Simulation summary

Compound	Symmetry	System	Method	Remark	Result	expt.
GaAl3N4	Pm	-	LDA	-	hole mass (harmonic mean over directions) 0.652 m_e	-
SnCdS2	P4/mmm, No. 123	uniaxially strained by +3% along [100]	r²SCAN	-	volume 22.5 Å³ per atom	-
AsTe	P6_3/mmc, No. 194	initial structure: wurtzite	GGA-PBEsol	-	formation energy 0.29 eV per atom	-
ordered Cs0.5Rb0.5SrI3	P4/mmm, No. 123	-	SevenNet-l3i5 (machine-learned potential)	-	volume 53.7 Å³ per atom	-
WSeTe	P-6m2, No. 187	under biaxial strain of -0.75% in the (0001) plane	MACE-MPA-0+D3(BJ) (machine-learned potential)	-	energy relative to the unstrained cell 1.315 meV/atom; mean in-plane stress, positive in tension -1.242 GPa	-
TaNbSe8	P422	-	LAK	-	formation energy -0.47 eV per atom	-
WMoP2As2	Cm	+1% biaxial strain in the (100) plane	GGA-PBEsol	-	volume 15.8 Å³ per atom	-
ZrTaWC3	P-3m1, No. 164	P-3m1 configuration, 33% heteroatomic pairs	PET-MAD-S 1.6 (machine-learned potential)	-	bulk modulus 263 GPa	-
LiAlTe2	I-42d	-	GGA-PBE	doubtful	electron effective mass 0.44 electron masses	-
Mo6GaP	Pm-3, No. 200	-	GGA-PBE	-	volume 14.8 Å³ per atom	-
ordered Mg0.75Zn0.25S	P3m1, No. 156	-	r²SCAN	-	formation energy -1.48 eV per atom	-
layered perovskite Sr2RuO4	I4/mmm	-4.5% biaxial strain in the (001) plane	GGA-PBEsol	-	strain normal to the (001) plane 2.529 %	-
GaAlO3	R3m, No. 160	under biaxial strain of +0.8% in the (11-20) plane	HSE06@PBE	-	theoretical band gap 4.63 eV	GaAlO3 (alloy, R-3c): band gap = 6.45 eV (film, XPS energy-loss onset)
Ta4GeC3	P-43m, No. 215	-	GGA-PBE	-	Poisson's ratio (Hill average) 0.458	-
HfTa	Cmmm, No. 65	under +1.5% shear between [001] and [010]	LDA (VWN)	-	theoretical band gap 0.00 eV	-
CdCr2S4 thiospinel	-	under biaxial strain of +1.5% in the (001) plane	PET-OMat-S (machine-learned potential)	without LO-TO splitting	highest zone-center phonon 364 cm⁻¹	unstrained CdCr2S4 (cubic spinel, Fd-3m): highest zone-centre phonon = 396 cm⁻¹ (single crystal, Raman scattering)
ordered Ni2Si0.5Ge0.5	P-6m2, No. 187	lattice fixed to that of Pd4SiGe	rVV10	-	density of states within about 0.2 eV of the Fermi level 0.797 states/eV per atom	-
SnSi2O6	C2, No. 5	-	WC	-	hole mass (harmonic mean over directions) 2.801 m_e	-
CsPbClBr2	P4/mmm, No. 123	uniaxially strained by -1.5% along [100]	LDA	-	volume 37.2 Å³ per atom	-
Co2Ni2GeSi3	Pm	-1.5% biaxial strain in the (001) plane	SevenNet-0 (machine-learned potential)	-	volume 12.2 Å³ per atom	-
ordered Zn2Ge0.5Si0.5O4	P3m1, No. 156	-	SevenNet-0 (machine-learned potential)	-	lowest optical phonon at the zone centre (negative if imaginary) 12.11 cm⁻¹	-
H4CaMgO4	C2/m, No. 12	-	PBE+D3(BJ)	without LO-TO splitting	highest zone-center phonon 3738 cm⁻¹	-
SnSi5	P3m1, No. 156	ε_biax = +2.4% in the (0001) plane, all other strains zero	GFN1-xTB (tight binding)	without LO-TO splitting	highest zone-center phonon 443 cm⁻¹	-
PtPdNi4	R-3m, No. 166	-	RPBE	-	magnetic moment 0.36 μB per atom	-
ordered Mg0.2Zn0.8S	R3m, No. 160	-	PET-OMat-S (machine-learned potential)	-	elastic constant C44 25.30 GPa; Poisson's ratio (Hill average) 0.302; longitudinal speed of sound in a polycrystal 5.469 km/s; transverse speed of sound in a polycrystal 2.914 km/s; elastic Debye temperature 352.7 K	-
GaSe	I4/mcm, No. 140	uniaxially strained by -1.2% along [110]	MACE-MPA-0 (machine-learned potential)	-	energy relative to the unstrained cell 0.542 meV/atom; uniaxial stress, positive in tension -0.601 GPa	-
quaternary Heusler CrFeCoGa	F-43m, No. 216	-	GGA-PBEsol	doubtful	density 8.139 g/cm³; mean distance to the nearest neighbour 2.502 Å; lattice constant a 5.779 Å; mean distance from the Ga site to its 8 nearest neighbours 2.502 Å	a = 5.79 Å (polycrystal, 295 K, X-ray diffraction)
InAl4GaN6	P3m1, No. 156	-	GGA-PBEsol	-	hole mass (harmonic mean over directions) 0.756 m_e	-
δ-H3AlO3	-	under biaxial strain of -2% in the (001) plane	GGA-PBE	-	volume 6.6 Å³ per atom	unstrained H3AlO3 (P21/c): volume = 7.64 Å³/atom (diffraction)
otavite (CdCO3)	-	-	MS2	-	electron effective mass 0.56 electron masses	-
RbCuH2O2	C2, No. 5	-	GGA-PBEsol	doubtful	lattice constant b 6.282 Å	-
ordered In0.5Al0.5P0.5Sb0.5	P3m1, No. 156	-	PET-OMat-S (machine-learned potential)	-	shear modulus (Hill average) 24.21 GPa; Young's modulus (Hill average) 62.62 GPa; elastic constant C11 82.83 GPa; elastic constant C12 32.06 GPa; elastic constant C13 31.51 GPa; elastic constant C33 100.1 GPa	-